Crystal; Space group; experiment; Theory; Atomic volume [Å³ per atom]
FeAs₄; C2/c; -; PBEsol; 18
YSc₂InN₄; I4/mmm; -; PET-OMAD-S (machine-learned potential); 12
MnP-type chromium phosphide; -; volume = 12.47 Å³/atom (diffraction); PBE; 12
PbSnS2; Amm2; -; PBEsol; 24
Cs₂FI; R3̄m; -; PBEsol; 37
Ga2Al3Sb5; Imm2; -; PET-OMat-S (machine-learned potential); 30
rock-salt hafnium nitride; -; volume = 11.53 Å³/atom (diffraction); AM05; 11
Mg4CdHgZn2S8; Cm; -; PBEsol; 22
TiOF (titanium(III) oxyfluoride); R3̄m; -; MACE-MPA-0 (machine-learned potential); 10
Ca₃MgF₈; Pm3̄m; -; PBEsol; 12
AlIn3N2P2; R3m; -; LDA; 18
Ba₃SrZr₄O₁₂; Pm; -; PBE; 15
InGaSe2; P3m1; -; PBE+D3(BJ); 27
Ba₃Zr₂SnO₉; Cmmm; -; PBE; 15
FeNiB₂; Pmc2₁; -; MACE-MPA-0 (machine-learned potential); 8
Y₆FeCu₃; P6̄; -; PBEsol; 23